Calculated properties

Formula, Space group, Case, observed, Functional, Remark, Result
hexagonal BaS, No. 194, +1.6% [1-100] uniaxial strain, "unstrained BaS (phase not stated): smallest direct gap 3.94 eV (2 K, at X)", PBE+D3, -, theoretical E_g (direct) 2.316 eV
cubic NbWCo4, No. 216, -, -, SevenNet-0 (machine-learned potential), -, lowest Γ-point phonon frequency excluding acoustic modes (imaginary reported as negative) 68.24 cm-1
rhombohedral GaAlO3, No. 161, external pressure of 2.5 GPa, -, DFT-PBEsol, -, hole effective mass (harmonic mean over directions) 1.495 m0
beta′-TiNi2Al, -, -, -, DFT-PBEsol, -, incompressibility 180 GPa
MoS2, -, two-dimensional structure, -, DFT-PBE, -, theoretical bandgap 1.67 eV
monoclinic GeSi3, No. 12, +1.5% [100] uniaxial strain, -, DFT-PBE, -, volume 21.5 A^3/atom
Sn, R-3, -, Sn (I41/amd): volume 27.05 Å³/atom (diffraction), DFT-PBE, -, volume 32.2 A^3/atom
anatase HfO2, -, -, -, DFT-r2SCAN, doubtful: it includes the strain energy of another functional's geometry, energy relative to the fluorite phase -67.10 meV atom⁻¹
GaS, -, "sheet, +2.4% biaxial strain in its plane", -, DFT-PBE, -, lowest Γ-point phonon frequency excluding acoustic modes (imaginary reported as negative) 67.65 cm-1
Ti2Cl3Br3, -, two-dimensional structure, -, DFT-r2SCAN, doubtful, valence band maximum below the vacuum level 5.45 eV
cubic Pd2LiBi, No. 225, -, -, DFT-PBEsol, -, formation energy -0.43 eV/atom
cubic CsAu, No. 221, -, "optical gap 2.6 eV (CsCl type, 298 K)", DFT-PBEsol, -, theoretical bandgap 0.79 eV
monoclinic SnCSi2O8, No. 5, "-2.25% biaxial strain in (001), no Poisson relaxation", -, DFT (LDA), -, theoretical bandgap 2.79 eV
orthorhombic HfZrO4, No. 65, "+3% biaxial strain in (001), no Poisson relaxation", -, DFT-PBEsol, -, "lowest Γ-point phonon frequency excluding acoustic modes (imaginary reported as negative) 104.7 cm-1; orientationally averaged electronic relative permittivity ε_r,∞ 4.916; isotropically averaged refractive index n(λ → ∞) 2.217"
NbP, I41md, "+3% uniaxial strain along [001], other dimensions held", -, PET-MAD-S 1.6 (machine-learned potential), -, lowest Γ-point phonon frequency excluding acoustic modes (imaginary reported as negative) 169.3 cm-1
Ni3Au3InSn, Pmm2, -, -, LAK, doubtful: it includes the strain energy of another functional's geometry, formation energy 0.27 eV/atom